First-principles data

r²SCAN+U gives Ba2MnRuO6 [C2/m] a calculated direct band gap of 0.38 eV. HSE gives ordered Ga0.25Al0.75N [P-43m] a calculated direct band gap of 4.63 eV and a calculated band gap with SOC of 4.62 eV. Experimentally, Ga0.25Al0.75N (alloy, wurtzite, P63mc) has a band gap of 5.25 eV (film, 300 K, deep-UV photoluminescence). r²SCAN gives Yb4Ge3O9F6 [Cmcm] a calculated direct band gap of 0.85 eV and a calculated band gap with SOC of 0.62 eV. HSE predicts that Na2Ni3F8 [C2/m] has a calculated direct band gap of 6.19 eV. HSE gives Cs3Au3As2 [R-3m] a calculated direct band gap of 1.95 eV, a calculated band gap with SOC of 1.75 eV and a calculated minimum vertical band gap in the presence of SOC of 1.92 eV. HSE predicts that CaBi4Si3O13 [P63] has a calculated direct band gap of 4.89 eV, a calculated band gap with SOC of 4.02 eV and a calculated minimum vertical band gap in the presence of SOC of 4.10 eV. GW (G0W0 from r²SCAN) predicts that Ba3CaRu2O9 [P-3m1] has a calculated direct band gap of 2.03 eV, a quasiparticle weight at the valence band maximum of 0.70 and a QP renormalization factor Z_CBM of 0.69. r²SCAN+U predicts that Rb2Pu3OsO12 [P-1] has a calculated direct band gap of 0.56 eV and a calculated band gap with SOC of 0.51 eV.